Calculated properties

CaMgAu₂In₂ [P3̄m1, no. 164] was studied in PET-MAD-S 1.6 (machine-learned potential), where its volume equals 22 Å³/atom.
Within LDA, CuCd₂GaTe₄ [I4̄, no. 82] is found to have a bulk modulus of 52 GPa.
In₅P₂As₂Sb [R3m, no. 160] was studied in r²SCAN+SOC, where its formation energy equals -0.3 eV/atom.
SnHf4O9 [C2] was studied in r2SCAN, where its volume equals 16 Å³/atom.
SrNiZnAl2 [I4mm] was studied in PBEsol, where its lowest optical phonon at the zone centre (negative if imaginary) equals 119.5 cm⁻¹.
monoclinic tungsten trioxide [P2₁/c, no. 14] (uniaxial strain ∥ [010]: +3%) was studied in PBEsol (remark: doubtful: the cells may differ in a second way, such as a distortion that only some of them made, so their differences needn't come from the stated change), where its energy relative to the unstrained cell equals 0.960 meV/atom and its uniaxial stress, positive in tension equals 1.559 GPa.
SrRhZn [P6̄m2, no. 187] was studied in PET-OMat-S (machine-learned potential), where its elastic constant C44 equals 22.14 GPa, its Poisson's ratio (Hill average) equals 0.346, its longitudinal speed of sound in a polycrystal equals 3.740 km/s, its transverse speed of sound in a polycrystal equals 1.813 km/s and its elastic Debye temperature equals 211.0 K.
Within r2SCAN, hafnium titanate [I4₁md, no. 109] is found to have a volume of 11 Å³/atom.
Ti₃RuCN₃ [Pmm2, no. 25] was studied in GFN1-xTB (tight binding), where its volume equals 9 Å³/atom.
Within r2SCAN, Mg₂CuGaSe₄ [I4̄2m, no. 121] (uniaxial strain ∥ [110]: +0.8%) is found to have an energy relative to the unstrained cell of 0.316 meV/atom and a uniaxial stress, positive in tension of 0.520 GPa.
Sn₂S₂SeTe [P3m1, no. 156] (+1% [11̄00] uniaxial strain, lateral dimensions fixed) was studied in r²SCAN+rVV10, where its density of states within about 0.2 eV of the Fermi level equals 0.182 states/eV per atom.
Within PET-OMat-S (machine-learned potential), InGa₃AsSb₃ [R3m, no. 160] (biaxial ε∥ = -3%, (0001) plane) (remark: without LO-TO splitting) is found to have a highest zone-center phonon frequency of 241 cm-1.
LuZrTaO6 [P42nm] was studied in r2SCAN, where its lowest optical phonon at the zone centre (negative if imaginary) equals 66.65 cm⁻¹, its mean electronic relative permittivity equals 4.609, its long-wavelength refractive index (mean over directions) equals 2.147 and its birefringence (extraordinary less ordinary index) equals 0.104.
Within MS1, HfNb₂Mo₃ [Amm2, no. 38] is found to have a density of states within about 0.2 eV of the Fermi level of 0.877 states/eV per atom.
BaNi₃ [R3̄m, no. 166] (uniaxial strain ∥ [0001]: +1%) was studied in HSE06 (remark: without LO-TO splitting), where its highest zone-center phonon frequency equals 145 cm-1.
Within r2SCAN, BaPbSe₂ [P4/mmm, no. 123] is found to have a volume of 33 Å³/atom.
Within LDA, Y₃Hg₂In [P4/mmm, no. 123] is found to have a density of states within about 0.4 eV of the Fermi level of 0.838 states/eV per atom.
Within PBEsol, Mg₂Cd₃SSe₄ [R3m, no. 160] is found to have a formation energy of -0.8 eV/atom.
Within PET-MAD-S 1.6+D3(BJ) (machine-learned potential), C₂HgN₂S₂ [P2₁/c, no. 14] (remark: without LO-TO splitting) is found to have a highest zone-center phonon frequency of 2121 cm-1. In the lab, C2HgN2S2 (C2/m) shows a highest zone-centre phonon of 2112 cm⁻¹ (Raman spectroscopy).
Within r2SCAN, HfAuMg₂ [F4̄3m, no. 216] is found to have a lowest optical phonon at the zone centre (negative if imaginary) of 87.11 cm⁻¹.
Within AM05, Ag₂MgGeTe₄ [I4̄, no. 82] is found to have a volume of 31 Å³/atom.
disodium cyanamide [C2/m, no. 12] was studied in HSE06, where its volume equals 13 Å³/atom.
AgAlSe2 [P3m1] was studied in WC (remark: doubtful: it includes the strain energy of another functional's geometry), where its energy relative to the I-42d structure equals 46.31 meV/atom.
Within PBEsol, calcium zirconate [R3c, no. 161] is found to have a density of 4.545 g/cm³, a mean distance to the nearest neighbour of 2.102 Å, a lattice constant a of 5.633 Å, a lattice constant c of 14.30 Å and a mean distance from the Ca site to its 6 nearest neighbours of 2.393 Å. As measured, CaZrO3 (perovskite type, Pnma) has a density of 4.621 g/cm³ (X-ray cell volume).